Computed values

crystal; symmetry; measured; functional; result
C₁₁H₅F₄NO; P1̄; -; hybrid DFT (HSE06); "calculated direct gap Eg^dir 3.47 eV; calculated energy gap including spin-orbit interaction 3.45 eV"
Cu₂GeSe₃ (copper germanium selenide); Cmc2₁; Cu2GeSe3 (Imm2): band gap 0.78 eV; hybrid DFT (HSE06); "calculated direct gap Eg^dir 0.77 eV; calculated energy gap including spin-orbit interaction 0.70 eV; calculated min. direct gap (incl. SOC) 0.70 eV"
In₂S₃ (indium sulphide); Cmc2₁; "In2S3 (beta, tetragonal, I41/amd): band gap 2.0 eV (single crystal, optical absorption); In2S3 (β, I41/amd): smallest direct gap 2.0 eV (300 K, optical)"; GW (G₀W₀@r²SCAN); "calculated direct gap Eg^dir 2.53 eV; QP renormalization factor Z_VBM 0.76; renormalisation factor Z at the conduction-band minimum 0.80; calculated energy gap including spin-orbit interaction 2.41 eV; calculated min. direct gap (incl. SOC) 2.52 eV"
AcAlMoO6; P312; -; DFT (r2SCAN); "calculated direct gap Eg^dir 2.51 eV; calculated energy gap including spin-orbit interaction 2.45 eV"
BaSrLaBiO6; P222; -; hybrid DFT (HSE06); "calculated direct gap Eg^dir 3.72 eV; calculated energy gap including spin-orbit interaction 3.53 eV; calculated min. direct gap (incl. SOC) 3.76 eV"
RhPbCsCl₆; P312; -; hybrid DFT (HSE06); "calculated direct gap Eg^dir 3.05 eV; calculated energy gap including spin-orbit interaction 2.95 eV; calculated min. direct gap (incl. SOC) 2.96 eV"
Si(CN₂)₂ (silicon dicarbodiimide); Pn3̄m; -; hybrid DFT (HSE06); "calculated direct gap Eg^dir 5.57 eV; calculated energy gap including spin-orbit interaction 5.57 eV"
Na₅RbI₆; C2/m; -; r²SCAN+rVV10; "calculated direct gap Eg^dir 4.29 eV; calculated energy gap including spin-orbit interaction 3.98 eV"